Formula & Space group & System & expt. & Method & Remark & Result \\
\hline
Mg₂La₃YO₈ & Amm2 & - & - & r²SCAN & - & mean atomic volume 13.1 Å^3/atom \\
PdAu3Sn6 & P3m1 & -0.8% biaxial strain in the (0001) plane & - & r²SCAN & - & length of lattice vector a 4.514 Å; lattice parameter c 13.30 Å; ρ 9.970 g/cm³; average nearest-neighbor distance 2.799 Å; shortest bond length from Pd to its first coordination sphere 2.730 Å; maximum first-shell bond length around palladium 2.903 Å \\
Ba₃LaAg₄ & R3̄m & - & - & PET-OMAD-S (machine-learned potential) & - & lowest zone-centre optic mode frequency (negative when imaginary) 37.89 1/cm \\
MgCoCuZn & Pmmm & fixed MgRhCuZn cell & - & AM05 & - & electronic density of states near the Fermi level (within about 0.2 eV) 0.575 states/eV per atom; average Fermi velocity 3.301 10⁵ m/s; maximum local spin moment 0.000 μ_B \\
Ru2NiGa2 & I4mm & - & - & GGA-PBEsol & - & mean atomic volume 12.8 Å^3/atom \\
Hf₃VCo₄ & P4/mmm & +2% biaxial strain parallel to (001) & - & r²SCAN & - & magnetic moment per atom 0.64 μ_B/atom \\
ZrMoSi₂C₄ & P3m1 & P3m1 ordering, 30% unlike pairs & - & GGA-PBEsol & - & ΔH_f 0.15 eV/atom \\
BaAg₂GeS₃Se & P2₁ & (100) in-plane biaxial strain of -3%, no out-of-plane cell relaxation & - & r²SCAN & - & E_strain 16.55 meV atom⁻¹; mean biaxial stress (tension positive) -3.674 GPa \\
MgSc₅Mn₃Ni₃ & Imm2 & - & - & GGA-PBEsol & - & electronic density of states near the Fermi level (within about 0.4 eV) 1.258 states/eV per atom; degree of spin polarisation around E_F -51.40 %; maximum local spin moment 2.975 μ_B \\
Ta₂HfGe₃C₆ & P3m1 & - & - & GGA-PBEsol & - & mean atomic volume 13.3 Å^3/atom \\
CaLaAuGa & F4̄3m & - & - & HSEsol & - & electronic density of states near the Fermi level (within about 0.2 eV) 0.481 states/eV per atom; average Fermi velocity 6.383 10⁵ m/s \\
Au2CuSn & Fm-3m & - & - & PET-OMat-S (machine-learned potential) & - & lowest zone-centre optic mode frequency (negative when imaginary) 70.98 1/cm \\
RbInBiH & R3m & - & - & PET-OMAD-S (machine-learned potential) & - & mean atomic volume 31.3 Å^3/atom \\
NpOSe & P4/nmm & - & - & HSE & doubtful: the cells may be in different spin or electronic states, so their differences needn't come from the stated change & maximum local spin moment 3.198 μ_B \\
TaPd₂Al & P6₃/mmc & - & - & WC+SOC & - & electronic density of states near the Fermi level (within about 0.2 eV) 0.617 states/eV per atom \\
kotulskite (palladium monotelluride) & P6₃/mmc & - & Debye temperature 213 K (NiAs-type hexagonal, single crystal, calorimetric, low-temperature specific heat) & r²SCAN & - & Debye temperature from elastic constants 177.3 K \\